Simulation summary

compound; space group; system; functional; result; experimental value
hcp Cu; P63/mmc; -; PBEsol; "stiffness matrix element C33 286.7 GPa; stiffness matrix element C44 45.54 GPa"; -
orthorhombic calcium gallium sulfide (CaGa2S4); Cccm, no. 66; -; PBEsol; calculated direct gap Eg,dir 2.672 eV; CaGa2S4 (orthorhombic, Fddd): band gap = 4.2 eV
tetragonal SnGeSi2P4; I-4, no. 82; -; PBE; formation energy 0.07 eV atom⁻¹; -
orthorhombic Ga2BP3; Imm2, no. 44; -3% biaxial strain in the (001) plane; HSE06@PBE; calculated band-gap energy 1.19 eV; -
H4CaMgO4; C2/m; -; LDA+U; lowest optical-branch frequency at the BZ center (negative for an imaginary mode) -424.3 cm^-1; -
CoFe; Cmme; -; EAM (force field); volume 11.4 Å3/atom; CoFe (Pm-3m): volume = 11.66 Å³/atom (diffraction)
cubic Lu4Se3S; Pm-3m, no. 221; -; PW91; volume 21.7 Å3/atom; -
rhombohedral Li2TaNbS6; R3, no. 146; +2% biaxial strain in the (0001) plane; HSE06@PBE; calculated direct gap Eg,dir 1.905 eV; -